{"formula": "TiO₂-II", "sg": "#60", "case": "uniaxial strain ε = +0.8% along [001]", "xc": "PBEsol", "lattice constant a [angstrom]": 4.526, "lattice constant b [angstrom]": 5.488, "c [angstrom]": 4.925, "density ρ [g/cm3]": 4.337, "average nearest-neighbour interatomic distance [angstrom]": 1.873, "smallest first-neighbour distance of oxygen [angstrom]": 1.873, "measured": "TiO2 (Pbcn): a = 4.531, b = 5.501, c = 4.906 Å (powder, on the paper's own axes); unstrained TiO2 (α-PbO2 type, orthorhombic, Pbcn): density = 4350 kg/m³ (theoretical (X-ray) density)"}
{"formula": "HfZrO₄", "sg": "#7", "xc": "PET-OMAD-S+D3(BJ) (machine-learned potential)", "volume per atom [A^3/atom]": 10.9}
{"formula": "ZrTaNbN₃", "sg": "#15", "xc": "PET-MAD-S 1.6 (machine-learned potential)", "heat of formation [eV per atom]": -1.39}
{"formula": "BaNb₂P₂O₁₁", "sg": "#166", "xc": "PBE", "density ρ [g/cm3]": 3.838, "average nearest-neighbour interatomic distance [angstrom]": 1.745, "lattice constant a [angstrom]": 5.335, "c [angstrom]": 29.54, "avg. NN distance at the P site (4 neighbors) [angstrom]": 1.552}
{"formula": "SrSnHf₂O₆", "sg": "#123", "case": "under 4 GPa", "xc": "PBEsol", "calculated minimum direct band gap [eV]": 3.064}
{"formula": "CuO", "sg": "P42/mmc", "xc": "PET-OMAD-S (machine-learned potential)", "volume per atom [A^3/atom]": 10.7, "measured": "CuO (C2/c): volume = 9.85 Å³/atom (diffraction)"}
{"formula": "ScInO₃", "sg": "#8", "xc": "HSE03", "calculated minimum direct band gap [eV]": 3.866}
{"formula": "MnSe", "sg": "#194", "xc": "PBEsol", "remark": "not the ground state", "volume per atom [A^3/atom]": 17.5, "measured": "MnSe (P63mc): volume = 24.70 Å³/atom (diffraction)"}
{"formula": "GaN", "sg": "#194", "xc": "PBE+D3", "heat of formation [eV per atom]": 0.02, "measured": "GaN (P63mc): formation enthalpy = -130 kJ/mol (a quantity whose measured values have been debated)"}
{"formula": "PdAuPb4", "sg": "I422", "case": "-2.4% biaxial strain in the (001) plane", "xc": "r²SCAN", "remark": "doubtful", "strain-induced change in total energy [meV atom⁻¹]": 6.458}
{"formula": "Sn₂NF₄Cl", "sg": "#47", "xc": "PBEsol", "volume per atom [A^3/atom]": 20.2}
{"formula": "Mg₂Cd₆S₃Se₅", "sg": "#8", "case": "biaxially strained by -2% in the (001) plane", "xc": "r²SCAN", "lattice constant a [angstrom]": 27.95, "lattice constant b [angstrom]": 4.161, "c [angstrom]": 7.495, "density ρ [g/cm3]": 4.771, "average nearest-neighbour interatomic distance [angstrom]": 2.541, "smallest first-neighbour distance of sulfur [angstrom]": 2.424}